N (P6_3/mmc), under an applied pressure of 0.5 GPa / HSE06+D3 / calculated band gap 9.0 eV [measured: N2 (Pa-3): optical gap = 8.5 eV (film, 6 K, VUV absorption)]
CdAs2 (Pna2_1) / rSCAN / E_f -0.1 eV atom⁻¹ [measured: CdAs2 (I4122): formation enthalpy = -4.2 kcal/mol (298 K)]
MgSiO3 post-perovskite (Cmcm) / HSE06+BSE / n(589 nm) with excitonic effects 1.851 [measured: MgSiO3 (clinoenstatite, P21/c): refractive index = 1.654 (at 589 nm)]
Na2TiCrTe4 (P2/m) / MACE-MPA-0 (machine-learned potential) / volume 27 Å³ per atom
K2NbRuO6 (Fm-3m) / SevenNet-0 (machine-learned potential) / isotropic shear modulus μ (Hill approximation) 87.46 GPa / E_VRH 223.9 GPa / single-crystal elastic constant C11 315.4 GPa / single-crystal elastic constant C12 96.66 GPa / single-crystal elastic constant C44 75.28 GPa / νH 0.280
GaNbO4 (I-4), ε_[110] = +1%, uniaxial / evGW0@PBEsol / calculated min. direct gap 7.320 eV
Sc2NiP (Amm2) / AM05 / DOS near EF (about ±0.2 eV) 0.764 states/eV per atom / average band velocity magnitude at EF 2.360 10⁵ m/s
ordered AgMg0.5Hg0.5F3 (R-3) / G0W0+BSE / electron–hole binding energy of the lowest direct excitonic state 0.888 eV
Sr2CaI6 (P-62m) / DFT (r2SCAN) / CBM effective mass 0.47 m_e
La6As2PSb3 (C2/m) / DFT (PBEsol) / volume 31 Å³ per atom
NiSi2 (Fm-3m) / DFT (r2SCAN) / electron-phonon interaction constant lambda 0.275 / conduction-electron mean free path at room temperature 13.93 nm
Pt2Zn2Ga (P-3m1) / r2SCAN+SOC / DOS near EF (about ±0.2 eV) 0.401 states/eV per atom
BP (P6_3/mmc) / hybrid DFT (HSE06) / calculated band gap 1.2 eV [measured: BP (zinc blende, F-43m): band gap = 2.0 eV]
NiSn (P6_3/mmc), +1.5% [0001] uniaxial strain, lateral dimensions fixed / HSEsol / DOS near EF (about ±0.2 eV) 0.391 states/eV per atom / average band velocity magnitude at EF 9.428 10⁵ m/s / E_strain 2.411 meV atom⁻¹ / applied uniaxial stress (σ > 0 for tension) 3.060 GPa
Ca2MgIn3Zn6 (I4mm) / DFT (r2SCAN) / calculated band gap 0.0 eV
VInO2 (R-3m) / hybrid DFT (HSE06) / spin polarisation near the Fermi level -24.75 % / maximum local spin moment 1.670 μB
Ca2Pt3Au (R-3m) / hybrid DFT (HSE06) / calculated band gap 0.0 eV
MnAl (Pm-3m) / SevenNet-0 (machine-learned potential) (remark: without LO-TO splitting) / highest phonon wavenumber at q = 0 (without LO–TO splitting) 275 cm^-1
CuNiSn4 (R-3m) / DFT (PBEsol) / volume 21 Å³ per atom
Cs2CuInCl6 (Fm-3m) / DFT (PBEsol) / DOS near EF (about ±0.2 eV) 0.184 states/eV per atom
Y6In3PN2 (C2/m) / DFT (PBEsol) / DOS near EF (about ±0.4 eV) 0.492 states/eV per atom / isotropic shear modulus μ (Hill approximation) 42.45 GPa / E_VRH 108.0 GPa / νH 0.272 / vL (polycrystal) 4.798 km s⁻¹ / polycrystalline transverse sound velocity 2.687 km s⁻¹
Cs2KInBr3Cl (Pm) / DFT (PBEsol) / CBM effective mass 0.56 m_e
ordered Mg0.2Hg0.8S0.2Te0.8 (I-4m2), under an applied pressure of 6 GPa / HISS+SOC / calculated band gap 0.9 eV
YPdP (P6_3/mmc), (0001) biaxial strain, ε = +2% / DFT (PBEsol) (remark: doubtful: the average over energy may be far from the value at the Fermi level itself, and can even change the other way) / DOS near EF (about ±0.2 eV) 0.356 states/eV per atom